Computed values

| Formula | Space group | System | Functional | Average volume per atom [Å^3/atom] | observed |
|---|---|---|---|---|---|
| CaLaIrIn | Amm2, #38 | - | DFT-HSE06 | 27.1 | - |
| CsPbSb | P63mc, #186 | - | LAK | 46.8 | - |
| LaAu4Zn | F-43m, #216 | - | r2SCAN+D3(BJ) | 20.1 | - |
| TiAsTe | C2/m, #12 | - | DFT-HSE06 | 19.7 | TiAsTe (Immm): volume 20.00 Å³/atom (153 K, diffraction) |
| MgCd2O3 | Cc, #9 | - | DFT-PBEsol | 14.5 | - |
| Sn5Si2C | P3m1, #156 | - | PET-OMAD-S (machine-learned potential) | 25.6 | - |
| In4N2PAs | I-4, #82 | - | r2SCAN+rVV10 | 20.4 | - |
| Zr4FePd | P4/mmm | - | DFT-PBEsol | 18.4 | - |
| WNbC2 | R3m, #160 | - | PET-OMat-S (machine-learned potential) | 11.1 | - |
| ZnCd3SeTe3 | R3m | - | DFT-PBEsol | 31.1 | - |
| NiAs-type SnCu | - | - | DFT-HSE06 | 18.9 | volume 19.33 Å³/atom (diffraction) |
| Ru7Rh | P-6m2, #187 | - | vdW-DF2 | 14.9 | - |
| SrY2O4 (strontium yttrium oxide) | Fd-3m, #227 | - | PET-MAD-S 1.6+D3(BJ) (machine-learned potential) | 16.6 | SrY2O4 (Pnma): volume 14.58 Å³/atom (diffraction) |
| NbAlCo4 | F-43m, #216 | - | HSEsol | 11.4 | - |
| RbScGeCl6 | P312, #149 | - | r2SCAN+D3(BJ) | 30.6 | - |
| AuPt2Zn | I-4m2, #119 | under biaxial strain of -1% in the (001) plane | DFT-PBEsol | 15.1 | - |
| NiAs-type magnesium sulfide | - | - | r2SCAN+D4 | 17.5 | MgS (Fm-3m): volume 17.61 Å³/atom (diffraction) |
| SrLi2SiTe4 | I-42m, #121 | under biaxial strain of +0.8% in the (001) plane | DFT-HSE06 | 30.2 | - |
| Au2NiIn | I4/mmm | - | PET-OMat-S (machine-learned potential) | 16.9 | - |
| GaAl2N3 | P-3m1, #164 | ε_[11-20] = -1%, uniaxial | DFT (LDA) | 8.4 | - |
| Rb2NaZnF6 | Fm-3m, #225 | - | DFT-r2SCAN | 14.9 | - |
| Pb3SnS2Te2 | P3m1, #156 | under 6 GPa | WC | 25.9 | - |
| InGa3Sb2As2 | R3m, #160 | - | DFT-r2SCAN | 27.2 | - |
| Tl2SbBi | I-42d, #122 | - | DFT (LDA) | 37.3 | - |
| chalcopyrite BeSiN2 | I-42d | -1% biaxial strain in the (110) plane | DFT-r2SCAN | 8.2 | unstrained BeSiN2 (Pna21): volume 8.36 Å³/atom (diffraction) |
| BAl3P3Sb | Pmm2, #25 | - | PET-MAD-S 1.6 (machine-learned potential) | 20.0 | - |
| Ta2HfC3 | Immm, #71 | - | SG4 | 11.3 | - |
| Nb2N | R-3m | - | DFT-r2SCAN | 13.6 | - |
| La2Sc | Cmcm, #63 | - | DFT-PBEsol | 30.7 | - |
| GeS2 (germanium disulfide) | Pna21, #33 | - | DFT-r2SCAN | 24.0 | GeS2 (I-42d): volume 22.88 Å³/atom (diffraction) |
| NaLiGeF6 | P312, #149 | - | DFT-PBEsol | 12.2 | - |
| W2InGaO8 | Imm2 | - | DFT-HSE06 | 11.3 | - |